First-principles data

r2SCAN run on In₆Ga₈Sn (No. 148) finished: V_zz at the In nucleus = -5.65 ×10²¹ V/m², η of the EFG at In = 0.54, size of the In NMR quadrupolar coupling C_Q = 106 MHz, highest pure quadrupole resonance frequency of indium = 17.2 MHz, V_zz at the Sn nucleus = -6.74 ×10²¹ V/m², η of the EFG at Sn = 0.00
r2SCAN run on Nb₄AuGaC₂ (No. 187) finished: real part of the dielectric function at 633 nm = -0.48, optical dielectric constant (imaginary part, 633 nm) = 21
r2SCAN run on K₂Tl₂PtO₆ (No. 12) finished: shear modulus = 33.1 GPa, Young's modulus = 86.0 GPa, Poisson ratio = 0.30, mass per unit volume = 7.31 g/cm^3, inverse volume compressibility = 65.3 GPa, universal elastic anisotropy (A_U) = 1.7
r2SCAN run on LaPt₂In₅ (No. 71) finished: interband contribution to ε_2 at 0.5 eV = 32, interband contribution to ε_2 at 0.75 eV = 30, interband contribution to ε_2 at 1 eV = 33, interband contribution to ε_2 at 1.25 eV = 34, interband contribution to ε_2 at 1.5 eV = 33, interband contribution to ε_2 at 2 eV = 27
r2SCAN run on BaAgIn₄ (No. 63) finished: closest Ag–In contact distance = 2.79 Å, minimum In–In interatomic distance = 2.99 Å, closest Ba–In contact distance = 3.39 Å
r2SCAN+rVV10 run on C10H6CrO5 (P-1) finished: compression modulus = 13 GPa
r2SCAN run on Ag₅Au₂Zn (No. 55) finished: worst-axis resistivity scaling figure of merit ρ_0 × λ = 11.6 ×10⁻¹⁶ Ω m²
r2SCAN+rVV10 run on NaSr2AcTe4 (P2/m) finished: effective electron mass in the b direction = 0.28 mₑ, effective electron mass m*_e (∥ [101]) = 0.30 mₑ, effective electron mass m*_e (∥ [101̄]) = 3.5 mₑ
r2SCAN+rVV10 run on CaBr4 (P-1) finished: heat of formation = -1.36 eV per atom
r2SCAN run on Sc₆GeS₃ (No. 11) finished: mean Sc Bader volume = 14.8 Å3, mean Ge Bader volume = 30.9 Å3, mean S Bader volume = 26.2 Å3
r2SCAN run on MnPt₇Ge₂ (No. 139) finished: calculated bandgap energy = 0.00 eV
r2SCAN run on Sr₂Zn₇In (No. 115) finished: interband contribution to ε_2 at 0.5 eV = 64, interband contribution to ε_2 at 0.75 eV = 39, interband contribution to ε_2 at 1 eV = 29, interband contribution to ε_2 at 1.25 eV = 23, interband contribution to ε_2 at 1.5 eV = 20, interband contribution to ε_2 at 2 eV = 17
r2SCAN run on V₂Ir₃Pt (No. 65) finished: average spin moment per V atom including induced moments = 0.72 Bohr magnetons
r2SCAN+U+rVV10 run on CuMn₃Cl₈ (No. 12) finished: Néel temperature = 35 K, MFA critical temperature T_c = 63 K, T_CW = -0.95 K
r2SCAN+U run on LiCu2UCl8 (P-1) finished: electron effective mass m* = 6.80 mₑ
r2SCAN run on aluminum (Al) finished: unscreened plasma frequency = 12.32 eV, rms band velocity at the Fermi level = 15.7 ×10⁵ m/s, product of resistivity and mean free path = 5.35 ×10⁻¹⁶ Ω m² [experiment: plasma energy 14.8 eV, product of resistivity and mean free path 7.6 10⁻¹⁶ Ω m² (single crystal, by Fuchs' model, residual resistivity against thickness)]